{"formula": "Tl₂PBr", "sg": "#123", "xc": "PBEsol", "volume [Å3/atom]": 25.0}
{"formula": "La-Pt compound La₃Pt₂", "sg": "#148", "xc": "PET-OMat-S (machine-learned potential)", "volume [Å3/atom]": 28.2}
{"formula": "Zr-Pb compound ZrPb₃", "sg": "#139", "xc": "SCAN", "volume [Å3/atom]": 26.4}
{"formula": "Pd2GeSi", "sg": "Pmn21", "case": "+2% uniaxial strain along [010]", "xc": "PBE", "volume [Å3/atom]": 15.9}
{"formula": "barium scandium tantalum oxide Ba₂ScTaO₆", "sg": "#123", "xc": "PBEsol", "volume [Å3/atom]": 13.8}
{"formula": "Pb₂Cd₂SeTe₃", "sg": "#47", "xc": "MACE-MPA-0 (machine-learned potential)", "volume [Å3/atom]": 31.0}
{"formula": "MnFe4", "sg": "Fmmm", "xc": "PBEsol", "volume [Å3/atom]": 10.8}
{"formula": "Au3Cu3Sn2", "sg": "Amm2", "case": "-4.5% uniaxial strain along [010]", "xc": "r2SCAN", "volume [Å3/atom]": 16.9}
{"formula": "titanium germanide TiGe", "sg": "#166", "xc": "r2SCAN", "volume [Å3/atom]": 16.2}
{"formula": "Cu", "sg": "#139", "expt.": "Cu (Fm-3m): volume = 11.60 Å³/atom (diffraction)", "xc": "MACE-MPA-0 (machine-learned potential)", "volume [Å3/atom]": 12.1}
{"formula": "silver aluminum selenide AgAl₅Se₈", "sg": "#216", "case": "biaxially strained by -4.5% in the (001) plane", "xc": "PBE", "volume [Å3/atom]": 24.1}
{"formula": "InGaAl2O6", "sg": "R3", "case": "-1.5% uniaxial strain along [11-20]", "xc": "MACE-MPA-0 (machine-learned potential)", "volume [Å3/atom]": 9.9}
{"formula": "molybdenum rhenium selenide MoReSe₄", "sg": "#187", "xc": "PBE+D3(BJ)", "volume [Å3/atom]": 19.3}
{"formula": "HfSiC2", "sg": "P63mc", "xc": "r2SCAN", "volume [Å3/atom]": 13.1}
{"formula": "barium lanthanum ruthenium oxide Ba₂LaRuO₆", "sg": "#2", "case": "P = 5 GPa", "expt.": "Ba2LaRuO6 (P-1) at ambient pressure: volume = 15.59 Å³/atom (diffraction)", "xc": "PBE", "volume [Å3/atom]": 15.4}
{"formula": "Li-Mg-Fe compound Li₅Mg₇Fe₄", "sg": "#160", "xc": "PBE", "volume [Å3/atom]": 17.1}
{"formula": "strontium vanadium rhenium sulfide Sr₂VReS₆", "sg": "#225", "xc": "AM05", "volume [Å3/atom]": 20.1}
{"formula": "trigonal Te", "sg": "P3121", "case": "-1.5% biaxial strain in the (10-10) plane", "expt.": "unstrained Te (P3121): volume = 34.00 Å³/atom (diffraction)", "xc": "LDA", "volume [Å3/atom]": 30.7}
{"formula": "ThCr2Si2-type LaPd₂As₂", "case": "biaxially strained by +1% in the (001) plane", "xc": "LDA", "volume [Å3/atom]": 18.7}
{"formula": "cadmium mercury zinc sulfide CdHgZnS₃", "sg": "#156", "case": "biaxially strained by +2% in the (0001) plane", "xc": "PBE", "volume [Å3/atom]": 25.0}
{"formula": "praseodymium magnesium tin oxide Pr₂MgSnO₆", "sg": "#123", "case": "P = 2.5 GPa", "xc": "PBEsol", "volume [Å3/atom]": 12.2}
{"formula": "ordered Al₀.₅Ga₀.₅N", "sg": "#156", "xc": "MACE-MPA-0 (machine-learned potential)", "volume [Å3/atom]": 11.2}
{"formula": "B₂NAs", "sg": "#187", "xc": "LDA", "volume [Å3/atom]": 12.7}
{"formula": "indium niobium oxide InNbO₄", "sg": "#119", "expt.": "InNbO4 (P2/c): volume = 11.96 Å³/atom (diffraction)", "xc": "PBE", "volume [Å3/atom]": 14.5}